Within EAM (force field), orthorhombic Cu₂AuAg (Pmm2) (biaxially strained by -0.5% in the (001) plane) is found to have a cell volume per atom of 15 Å³ per atom. Within GGA-PBE, Zr2CN (P3m1) is found to have a cell volume per atom of 13 Å³ per atom. Within GGA-PBEsol, tetragonal AgLiBeS₂ (I4̄m2) is found to have a cell volume per atom of 15 Å³ per atom. Within r2SCAN+SOC, cubic Sr₃NBi (Pm3̄m) is found to have a cell volume per atom of 28 Å³ per atom. Within r2SCAN+D3(BJ), monoclinic ordered In₀.₈₇₅Ga₀.₁₂₅Te₀.₅Se₀.₅ (Pm) (uniaxially strained by +2% along [100]) is found to have a cell volume per atom of 32 Å³ per atom. Ga2O3 (Pbcn) was studied in PET-OMat-S+D3(BJ) (machine-learned potential), where its cell volume per atom equals 10 Å³ per atom. As measured, Ga2O3 (C2/m) has a volume of 10.44 Å³/atom (273 K, diffraction). Within GGA-PBEsol, GaAlO3 (R3m) is found to have a cell volume per atom of 10 Å³ per atom. Within GGA-PBE, cubic Mo₃Fe₂C (P4₁32) is found to have a cell volume per atom of 13 Å³ per atom. anti-CdCl2-type Cs₂O (biaxially strained by +2% in the (0001) plane) was studied in GGA-PBEsol, where its cell volume per atom equals 35 Å³ per atom. In the lab, unstrained Cs2O (R-3m) shows a volume of 33.10 Å³/atom (diffraction). monoclinic Hf₅Pt₃Si₈ (Pm) was studied in GGA-PBEsol, where its cell volume per atom equals 16 Å³ per atom. Within GGA-PBEsol, orthorhombic ZrGeSiN₄ (I2₁2₁2₁) is found to have a cell volume per atom of 11 Å³ per atom. Within r²SCAN, monoclinic Au₃CuSn₄ (P2/m) (biaxially strained by -0.8% in the (010) plane) is found to have a cell volume per atom of 22 Å³ per atom. cubic YCrO₃ (Pm3̄m) was studied in PET-OMat-S (machine-learned potential) (remark: not the ground state), where its cell volume per atom equals 11 Å³ per atom. tetragonal ordered AlP₀.₈As₀.₂ (I4̄) was studied in r²SCAN, where its cell volume per atom equals 21 Å³ per atom. Within r²SCAN, orthorhombic ordered In₀.₇₅Al₀.₁₂₅Ga₀.₁₂₅S (Amm2) is found to have a cell volume per atom of 26 Å³ per atom. Within optB88-vdW, rhombohedral RuIrNiAl (R3m) is found to have a cell volume per atom of 14 Å³ per atom. orthorhombic TiTa₂Si₆ (C222) (uniaxially strained by -2% along [010]) was studied in GGA-PBEsol, where its cell volume per atom equals 14 Å³ per atom. Within rigid-ion Morse (force field), tetragonal ordered Mg₀.₂₅Zn₀.₇₅O (I4̄2m) (biaxially strained by +0.75% in the (100) plane) is found to have a cell volume per atom of 12 Å³ per atom. Within PET-MAD-S 1.6 (machine-learned potential), cubic KNbO₃ (Pm3̄m) (uniaxially strained by +2.4% along [111]) is found to have a cell volume per atom of 13 Å³ per atom. In experiments on unstrained KNbO3 (P4mm), the volume is 12.98 Å³/atom (diffraction). hexagonal ordered Na₀.₅Li₀.₅S (P6₃/mmc) was studied in GGA-PBE, where its cell volume per atom equals 20 Å³ per atom. 2H-WSe₂ (at 3 gigapascals) was studied in optB88-vdW, where its cell volume per atom equals 20 Å³ per atom. Experimentally, WSe2 (P63/mmc) at ambient pressure has a volume of 20.26 Å³/atom (diffraction). Within CHGNet 0.3.0 (machine-learned potential), orthorhombic ordered In₀.₅Ga₀.₅P (Pmn2₁) is found to have a cell volume per atom of 23 Å³ per atom. D022 HfAl₃ (I4/mmm) was studied in GGA-PBE, where its cell volume per atom equals 17 Å³ per atom. Within PBE+U, Gd3TiCo (C2/m) is found to have a cell volume per atom of 25 Å³ per atom. tetragonal ordered In₀.₂₅Sc₀.₇₅N (I4/mmm) was studied in GGA-PBEsol, where its cell volume per atom equals 12 Å³ per atom. Within GGA-PBEsol, orthorhombic MgInAlO₄ (Imma) (uniaxially strained by +1% along [001]) is found to have a cell volume per atom of 11 Å³ per atom. Within PET-OMat-S (machine-learned potential), RbLaS2 (R-3m) (-1% biaxial strain in the (0001) plane) is found to have a cell volume per atom of 31 Å³ per atom. When unstrained RbLaS2 (R-3m) is measured, the volume is 30.54 Å³/atom (293 K, diffraction). orthorhombic KBiSn₂O₆ (Pmm2) was studied in GGA-PBE, where its cell volume per atom equals 14 Å³ per atom. Within GGA-PBE, rhombohedral Zn₆InBi (R3̄m) is found to have a cell volume per atom of 20 Å³ per atom. CsAsCl4 (Cmmm) was studied in r²SCAN, where its cell volume per atom equals 35 Å³ per atom. Within GGA-PBEsol, trigonal Gd₂O₂Se (P3̄m1) is found to have a cell volume per atom of 18 Å³ per atom. Measurements on it find a volume of 17.81 Å³/atom (diffraction). Within Stillinger-Weber (force field), monoclinic ordered CdS₀.₅Se₀.₅ (Cm) (biaxially strained by +1% in the (100) plane) is found to have a cell volume per atom of 27 Å³ per atom.